First-principles data

## rutile MnF2 (P42/mnm)
DFT (r2SCAN) results
elastic constant C33: 169 GPa
elastic constant C44: 28.2 GPa
elastic constant C66: 72.3 GPa
experiment: C33 165.3 GPa (295 K, average of earlier room-temperature measurements), C44 32.01 GPa (single crystal, 200 K, ultrasonic velocity), C66 67.7 GPa (rutile, single crystal, ultrasonic light diffraction)

## CuSe3Br (Pmna)
r2SCAN0 results
elastic constant C33: 52.7 GPa
elastic constant C44: 14.5 GPa
elastic constant C66: 8.7 GPa

## cubic BaF2 (Fm-3m, cubic)
HSEsol results
elastic constant C33: 99.5 GPa
elastic constant C44: 27.8 GPa
elastic constant C66: 27.8 GPa
experiment: C44 25.3 GPa (frankdicksonite, single crystal, 298 K)

## RbCaF3 (Pm-3m)
vdW-DF3-opt2 results
elastic constant C33: 118 GPa
elastic constant C44: 20.8 GPa
elastic constant C66: 20.8 GPa

## fcc Cu
HSEsol results
elastic constant C33: 182 GPa
elastic constant C44: 90.1 GPa
elastic constant C66: 90.1 GPa
experiment: C44 75.6 GPa (cubic, single crystal), C66 75.2 GPa (single crystal)

## chalcopyrite ZnGeP2 (I-42d)
HSEsol results
elastic constant C33: 141 GPa
elastic constant C44: 71.7 GPa
elastic constant C66: 70.2 GPa

## calcite-type CoCO3
r2SCAN+D4 results
elastic constant C33: 166 GPa
elastic constant C44: 56.1 GPa
elastic constant C66: 74.8 GPa

## geikielite (MgTiO3) (R-3)
vdW-DF3-opt2 results
elastic constant C33: 266 GPa
elastic constant C44: 81.0 GPa
elastic constant C66: 94.4 GPa

## rock-salt ZrC (Fm-3m)
optB86b-vdW results
elastic constant C33: 486 GPa
elastic constant C44: 153 GPa
elastic constant C66: 153 GPa
experiment: C44 159.3 GPa (single crystal, 298 K, carbon-deficient, ZrC0.89 to ZrC0.94)

## L12 NbRh3
r2SCAN+D3 results
elastic constant C33: 448 GPa
elastic constant C44: 203 GPa
elastic constant C66: 203 GPa

## half-Heusler GdPdBi
r2SCAN0 results
elastic constant C33: 147 GPa
elastic constant C44: 46.7 GPa
elastic constant C66: 46.7 GPa

## kieserite-type FeSO4·H2O
DFT (PBEsol) results
elastic constant C33: 70.0 GPa
elastic constant C44: 25.2 GPa
elastic constant C66: 29.7 GPa

## chalcopyrite ZnSnP2 (I-42d, tetragonal)
PBE0 results
elastic constant C33: 115 GPa
elastic constant C44: 56.5 GPa
elastic constant C66: 55.8 GPa

## V6O13 (C2/m, monoclinic)
r2SCAN+D4 results
elastic constant C33: 280 GPa
elastic constant C44: 64.1 GPa
elastic constant C66: 55.2 GPa

## C15 ZrCr2 (Fd-3m, cubic)
vdW-DF2 results
elastic constant C33: 220 GPa
elastic constant C44: 48.9 GPa
elastic constant C66: 48.9 GPa

## orthorhombic GdFeO3
PBE0 results
elastic constant C33: 310 GPa
elastic constant C44: 94.3 GPa
elastic constant C66: 119 GPa